ZrTaSi$_2$ (space group P2$_1$/m, No. 11), uniaxial strain ε = -0.8% along [001]
functional: PBEsol
lattice constant a: 5.138 Å
length of lattice vector b: 3.778 Å
c-axis length: 6.600 Å
calculated density: 8.514 g/cc
⟨d$_{NN}$⟩: 2.539 Å
shortest center-to-vertex distance in the Ta coordination polyhedron: 2.624 Å

Ge2SSe (space group Pmn21)
functional: rev-vdW-DF2
lattice constant a: 3.787 Å
length of lattice vector b: 10.81 Å
c-axis length: 4.354 Å
calculated density: 4.772 g/cc
⟨d$_{NN}$⟩: 2.514 Å
shortest center-to-vertex distance in the Se coordination polyhedron: 2.584 Å

HfSn$_3$O$_8$ (space group P2/m, No. 10), +1.2% (001) biaxial strain
functional: PBEsol
lattice constant a: 4.848 Å
length of lattice vector b: 3.244 Å
c-axis length: 9.429 Å
calculated density: 7.419 g/cc
⟨d$_{NN}$⟩: 2.071 Å
shortest center-to-vertex distance in the Hf coordination polyhedron: 2.080 Å

Ru$_5$Rh (space group C2/m, No. 12), +0.8% (001) biaxial strain
functional: r2SCAN
lattice constant a: 14.05 Å
length of lattice vector b: 2.702 Å
c-axis length: 4.633 Å
calculated density: 12.20 g/cc
⟨d$_{NN}$⟩: 2.657 Å
shortest center-to-vertex distance in the Rh coordination polyhedron: 2.682 Å

Ga$_5$AlN$_6$ (space group P31m, No. 157), uniaxial strain ε = -2% along [11$\bar{2}$0]
functional: PBE
lattice constant a: 5.547 Å
c-axis length: 5.226 Å
calculated density: 5.556 g/cc
⟨d$_{NN}$⟩: 1.929 Å
shortest center-to-vertex distance in the Al coordination polyhedron: 1.890 Å
longest Al–neighbour distance in the first coordination sphere: 1.906 Å

ordered Hf$_{0.75}$Zr$_{0.25}$O$_2$ (space group P$\bar{4}$2m, No. 111)
functional: PBE
lattice constant a: 5.087 Å
c-axis length: 5.241 Å
calculated density: 9.238 g/cc
⟨d$_{NN}$⟩: 2.063 Å
shortest center-to-vertex distance in the O coordination polyhedron: 2.056 Å
longest O–neighbour distance in the first coordination sphere: 2.084 Å

YAl$_2$Ge$_2$ (space group P$\bar{3}$m1, No. 164)
functional: PBEsol
lattice constant a: 4.237 Å
c-axis length: 6.538 Å
calculated density: 4.707 g/cc
⟨d$_{NN}$⟩: 2.615 Å
experimental value: a = 4.205, c = 6.699 Å (diffraction)

ordered Cd$_{0.25}$Mg$_{0.5}$Zn$_{0.25}$S$_{0.75}$Se$_{0.25}$ (space group Cm, No. 8), +1.2% (001) biaxial strain
functional: r2SCAN
lattice constant a: 8.202 Å
length of lattice vector b: 8.194 Å
c-axis length: 5.579 Å
calculated density: 3.557 g/cc
⟨d$_{NN}$⟩: 2.426 Å
shortest center-to-vertex distance in the S coordination polyhedron: 2.372 Å

face-centered cubic aluminium
functional: PBEsol
lattice constant a: 4.012 Å
calculated density: 2.775 g/cc
⟨d$_{NN}$⟩: 2.837 Å
shortest Al–X distance (X any atom): 2.837 Å
experimental value: a = 4.05 Å (fcc), density = 2.7 g/cm³ (cubic, 293 K)

Si$_5$Ge$_7$ (space group Cm, No. 8), external pressure of 2 GPa
functional: PBEsol
lattice constant a: 14.53 Å
length of lattice vector b: 3.898 Å
c-axis length: 9.326 Å
calculated density: 4.244 g/cc
⟨d$_{NN}$⟩: 2.380 Å
shortest center-to-vertex distance in the Si coordination polyhedron: 2.359 Å

ordered Ge$_{0.75}$Si$_{0.25}$ (space group C2/m, No. 12), -2% (001) biaxial strain
functional: PBEsol
lattice constant a: 14.46 Å
length of lattice vector b: 3.880 Å
c-axis length: 6.882 Å
calculated density: 4.736 g/cc
⟨d$_{NN}$⟩: 2.397 Å
shortest center-to-vertex distance in the Si coordination polyhedron: 2.357 Å

Hf$_2$Nb$_2$TiC$_5$ (space group I4mm, No. 107)
functional: PBEsol
lattice constant a: 3.178 Å
c-axis length: 22.34 Å
calculated density: 9.577 g/cc
⟨d$_{NN}$⟩: 2.198 Å
shortest center-to-vertex distance in the Nb coordination polyhedron: 2.127 Å
longest Nb–neighbour distance in the first coordination sphere: 2.298 Å

ordered In$_{0.5}$Al$_{0.5}$N (space group P3m1, No. 156), +0.5% (0001) biaxial strain
functional: PBE
lattice constant a: 3.353 Å
c-axis length: 5.484 Å
calculated density: 5.281 g/cc
⟨d$_{NN}$⟩: 1.971 Å
shortest center-to-vertex distance in the N coordination polyhedron: 1.877 Å
longest N–neighbour distance in the first coordination sphere: 2.204 Å

ZnSiN2 (space group P3m1)
functional: PBEsol
lattice constant a: 3.044 Å
c-axis length: 5.210 Å
calculated density: 4.825 g/cc
⟨d$_{NN}$⟩: 1.781 Å
shortest center-to-vertex distance in the Si coordination polyhedron: 1.654 Å
longest Si–neighbour distance in the first coordination sphere: 1.654 Å

CoMnP (space group P$\bar{6}$2m, No. 189), uniaxial strain ε = -0.75% along [1$\bar{1}$00]
functional: PBEsol
lattice constant a: 5.739 Å
c-axis length: 3.397 Å
calculated density: 7.412 g/cc
⟨d$_{NN}$⟩: 2.238 Å
shortest center-to-vertex distance in the Co coordination polyhedron: 2.173 Å
longest Co–neighbour distance in the first coordination sphere: 2.250 Å

ScAl2InO6 (space group R3)
functional: r2SCAN
lattice constant a: 5.110 Å
c-axis length: 13.24 Å
calculated density: 5.152 g/cc
⟨d$_{NN}$⟩: 1.922 Å